First-principles data

* beryllium (P63/mmc), (10-10) in-plane biaxial strain of +1.5%, no out-of-plane cell relaxation: DFT (PBE) calculated band gap 0.0 eV [measured: unstrained Be (P63/mmc): band gap 0 eV (a metal, no gap)]